{"compound": "chalcopyrite AgInSe2", "system": "+1% biaxial (110) strain at constant perpendicular cell length", "method": "HSE06", "calculated min. direct gap [eV]": 0.967, "E_strain [meV per atom]": 1.832, "average in-plane stress (tensile positive) [GPa]": 1.020, "measured": "unstrained AgInSe2 (I-42d): band gap 1.18 eV"}
{"compound": "Pb2ZnO2Cl2", "space_group": "C2/m", "method": "DD-r2SCANH", "calculated min. direct gap [eV]": 4.294}
{"compound": "SOI2", "space_group": "P21/m", "system": "on the lattice of SOBr2", "method": "HSE06+D3(BJ)", "calculated min. direct gap [eV]": 1.682}
{"compound": "VNO2F6", "space_group": "Cmmm", "system": "pressure: 0.5 GPa", "method": "DD-r2SCANH", "calculated min. direct gap [eV]": 7.723}
{"compound": "FrRb2TaTe4", "space_group": "I-42m", "method": "PBEsol", "calculated min. direct gap [eV]": 1.303}
{"compound": "Cs2Se5", "space_group": "C2/m", "system": "on the lattice of Cs2Te5", "method": "HSE06", "calculated min. direct gap [eV]": 1.278}
{"compound": "RbSrCl3", "space_group": "R-3", "method": "GW (G0W0 from r2SCAN)", "calculated min. direct gap [eV]": 8.277}
{"compound": "HgAlNO", "space_group": "Pmma", "method": "HSE06", "calculated min. direct gap [eV]": 3.237, "directional harmonic mean hole mass ⟨1/mh*⟩⁻¹ [m_0]": 1.088}
{"compound": "YGe2TaO8", "space_group": "I-4m2", "system": "+4.5% uniaxial strain along [001]", "method": "HSE03", "calculated min. direct gap [eV]": 4.598}
{"compound": "alpha-quartz SiO2", "space_group": "P3221", "method": "PBEsol", "calculated min. direct gap [eV]": 5.991, "measured": "SiO2 (P42/mnm): optical gap 8.75 eV (single crystal, 290 K, optical absorption threshold)"}
{"compound": "BeCdZnSe3", "space_group": "Imm2", "system": "under uniaxial strain of -1.2% in the [010] direction", "method": "HSE06", "calculated min. direct gap [eV]": 2.385, "E_strain [meV per atom]": 0.917, "uniaxial stress σ (positive in tension) [GPa]": -0.965}
{"compound": "Lu2S2Te", "space_group": "Immm", "method": "HSE06", "calculated min. direct gap [eV]": 2.957}
{"compound": "Ba3AsClBr2", "space_group": "P4/mmm", "method": "HSE06", "calculated min. direct gap [eV]": 1.588, "directional harmonic mean hole mass ⟨1/mh*⟩⁻¹ [m_0]": 0.371}
{"compound": "MgLa2HfO6", "space_group": "R-3", "method": "HSE06", "calculated min. direct gap [eV]": 6.453, "directional harmonic mean hole mass ⟨1/mh*⟩⁻¹ [m_0]": 1.053}
{"compound": "Ge6S3Se2Te", "space_group": "Cm", "system": "biaxial ε∥ = -1.2%, (001) plane", "method": "HSE06", "calculated min. direct gap [eV]": 0.374}
{"compound": "Cs4K2SbP", "space_group": "P-6m2", "system": "+2% [0001] uniaxial strain, lateral dimensions fixed", "method": "HSE06", "calculated min. direct gap [eV]": 0.819, "E_strain [meV per atom]": 1.006, "uniaxial stress σ (positive in tension) [GPa]": 0.343}
{"compound": "C6Cl2N4S2", "space_group": "P21/c", "method": "DD-RSH-CAM", "calculated min. direct gap [eV]": 3.035}
{"compound": "Pb2MgZnS4", "space_group": "Pm", "system": "cell parameters taken from Pb2MgZnSe4", "method": "LDA", "remark": "doubtful: a control may not isolate what it is meant to, or may not be quite as described", "calculated min. direct gap [eV]": 1.873}
{"compound": "Ga2In2As3Sb", "space_group": "P3m1", "method": "HISS", "remark": "doubtful", "calculated min. direct gap [eV]": 0.334}
{"compound": "Ag3SO4F", "space_group": "P-43m", "method": "HSE06", "calculated min. direct gap [eV]": 3.755}
{"compound": "ferruccite (NaBF4)", "system": "under uniaxial strain of +2.4% in the [001] direction", "method": "PBEsol", "calculated min. direct gap [eV]": 8.180}
{"compound": "Ge2N2O", "space_group": "Cmc21", "method": "DD-r2SCANH", "calculated min. direct gap [eV]": 5.605}
{"compound": "Sr3Ca5Ni2S12", "space_group": "R32", "method": "r2SCANh", "calculated min. direct gap [eV]": 1.036}
{"compound": "C2H7N3O2", "space_group": "P-1", "system": "pressure: 2 GPa", "method": "r2SCAN+D3(BJ)", "calculated min. direct gap [eV]": 3.933}